DFT results

Compound  Symmetry  System  Functional  Remark  Result  experiment
ordered CdSe0.5Te0.5  P3m1, trigonal  +1.6% equibiaxial strain in (0001)  HSE06@PBE  -  calculated energy band gap 0.84 eV  -
CoCu  P-3m1, trigonal  -  PBE  -  average volume per atom 11.5 Å^3/atom  -
WTeO6  R-3, rhombohedral  -  PBE0@PBE  -  calculated smallest direct gap 4.568 eV  -
Hf3SnC2Ge2  Pmm2, orthorhombic  -  PBEsol  -  mass density 8.321 g/cm^3; mean distance to the closest neighbouring atom 2.268 Å; cell parameter a 3.450 Å; unit-cell parameter b 3.890 Å; lattice parameter c 12.24 Å; Hf-site bond length averaged over the 2 nearest neighbours 2.134 Å  -
NbTaK2O6  R3m, rhombohedral  -4.5% equibiaxial strain in (11-20)  LDA  -  E(ε) − E(0) 72.19 meV per atom; direction-averaged in-plane stress σ_ip (positive for tension) -21.36 GPa  -
Hf2Ti2S4TeSe3  -  sheet, +1.5% uniaxial strain along a shortest lattice vector, other dimensions held  r²SCAN  doubtful  E_vac − E_VBM 5.72 eV  -
Cu3ZrO4  P2/m, monoclinic  at a pressure of 1.5 GPa  r²SCAN  -  largest atomic spin magnetic moment 0.599 Bohr magnetons  -
lanthanum aluminate  I4/mcm, tetragonal  ε_[001] = +2%, uniaxial  PET-MAD-S 1.6 (machine-learned potential)  -  E(ε) − E(0) 3.129 meV per atom; longitudinal stress in uniaxial tension (+) or compression (−) 4.562 GPa  -
TiZrBa2O6  P4/mmm, tetragonal  -  PBEsol  -  average volume per atom 13.6 Å^3/atom  -
Al2Ni3Ti3  Pm, monoclinic  ε_[001] = +2%, uniaxial  PET-OMat-S (machine-learned potential)  -  average volume per atom 13.9 Å^3/atom  -
Cu2Sb  P4/nmm  +1.5% biaxial strain in the (001) plane, other dimensions held  WC  -  near-Fermi-level density of states (DOS, window half-width ≈ 0.2 eV) 0.330 states/eV per atom  -
MnAs  Pnma  -  LDA  -  average volume per atom 13.2 Å^3/atom  -
Mn2CaF8  I422, tetragonal  -  r²SCAN  -  largest atomic spin magnetic moment 3.750 Bohr magnetons  -
Ni3Sb2PCl  C2  -3% uniaxial strain along [001]  SevenNet-l3i5 (machine-learned potential)  -  average volume per atom 17.4 Å^3/atom  -
Ba3SrNb2O9  P-3m1  +2.25% shear strain between [1-100] and [11-20]  PET-MAD-S 1.6 (machine-learned potential)  -  E(ε) − E(0) 1.580 meV per atom; τ 1.448 GPa  -
MoTaTi2Se8  Pmm2, orthorhombic  under biaxial strain of +2.4% in the (010) plane, other dimensions fixed  r2SCAN+rVV10  -  near-Fermi-level density of states (DOS, window half-width ≈ 0.4 eV) 0.497 states/eV per atom  -
HfO2  P42/nmc  -2.4% uniaxial strain along [001]  AM05  -  E(ε) − E(0) 6.572 meV per atom; longitudinal stress in uniaxial tension (+) or compression (−) -8.167 GPa  -
In2AlAsSb2  Imm2  +2.4% biaxial strain in the (100) plane  r²SCAN  doubtful: the gap is so narrow that the bands may be crossed or inverted  calculated smallest direct gap 0.061 eV  -
Ba3BPO3  P63/mmc  -  r²SCAN  -  lowest zone-center optical phonon frequency (negative if imaginary) 46.42 1/cm; ⟨ε_∞⟩ 4.698; directionally averaged long-wavelength refractive index 2.167  -
ordered GeS1.25Te0.75  Pm, monoclinic  -  optB88-vdW  doubtful: it includes the strain energy of another functional's geometry  formation enthalpy -0.17 eV per atom  -
Fe3Co  C2/m, monoclinic  -  MACE-MPA-0 (machine-learned potential)  -  average volume per atom 11.8 Å^3/atom  -
RbFeF4  P4/mmm  +3% biaxial strain in the (001) plane  PBEsol  -  total magnetic moment per atom 0.00 μ_B/atom  -
wurtzite GaAs  P63mc  +1.5% biaxial strain in the (0001) plane  PBE  -  average volume per atom 24.3 Å^3/atom  unstrained GaAs (F-43m): volume 22.59 Å³/atom (diffraction)
Sr2FeNbO6  P4/mmm  +4.5% biaxial strain in the (110) plane  r²SCAN  -  cell parameter a 3.998 Å; lattice parameter c 8.420 Å; mass density 5.196 g/cm^3; mean distance to the closest neighbouring atom 2.140 Å; minimum first-shell distance around Nb 1.989 Å; maximum distance from Nb to its first-shell neighbors 1.999 Å  -
ordered MoS0.5Se1.5  -  2D sheet, +0.8% uniaxial strain along the shortest lattice vector  HSE06@PBE  -  calculated smallest direct gap 2.092 eV  -
GaPtCu6  P4/mmm, tetragonal  -  PET-OMat-S (machine-learned potential)  -  bulk elastic modulus 147 GPa  -
RuTiZrSr3O9  P3m1, trigonal  ε = -2.4% along [0001], all other strain components zero  HSE06  doubtful: the run may have ended in a false, metastable or unconverged electronic or spin state  calculated energy band gap 0.00 eV  -
ordered MnSe0.5Te0.5  Cm, monoclinic  -2% equibiaxial strain in (010)  PET-OMat-S (machine-learned potential)  doubtful  E(ε) − E(0) 3.586 meV per atom; direction-averaged in-plane stress σ_ip (positive for tension) -0.992 GPa  -
ZnNb2Se6  P42/mnm  -  PBE  -  near-Fermi-level density of states (DOS, window half-width ≈ 0.4 eV) 0.488 states/eV per atom  -
MoW2Sn2S10  -  2D sheet  optB88-vdW  doubtful: it includes the strain energy of another functional's geometry  formation enthalpy -0.47 eV per atom  -
MoW5N6  Imm2, orthorhombic  -  r²SCAN  -  calculated energy band gap 0.00 eV  -
Ba3P  P63/mcm, hexagonal  -  LDA  -  average volume per atom 50.8 Å^3/atom  -